[rev-vdW-DF2] orthorhombic Mo3 Te8 W1 [Imm2], ε_[001] = +3.6%, uniaxial: V/N = 25.9 Å³ per atom
[PET-OMat-S (machine-learned potential)] trigonal Mg1 N2 Si1 [P3m1]: V/N = 11.1 Å³ per atom
[DFT (PBEsol)] monoclinic Co1 Mg3 O4 [Pm]: V/N = 11.7 Å³ per atom
[MACE-MPA-0 (machine-learned potential)] double perovskite ScBa2TaO6, 100% unlike-species pairs, P4/mmm ordering: V/N = 14.4 Å³ per atom
[DFT (PBE)] hexagonal Ge1 Mo1 Pd1 [P-62m], (10-10) biaxial strain, ε = -1.5%: V/N = 15.3 Å³ per atom
[r2SCAN+D3(BJ)] hexagonal CuSe: V/N = 19.5 Å³ per atom; vs expt.: volume 19.31 Å³/atom (diffraction)
[DFT-LDA] δ-Sb2Te: V/N = 30.2 Å³ per atom
[PBE+U] monoclinic Gd1 Ge2 Li1 O6 [C2/c]: V/N = 13.7 Å³ per atom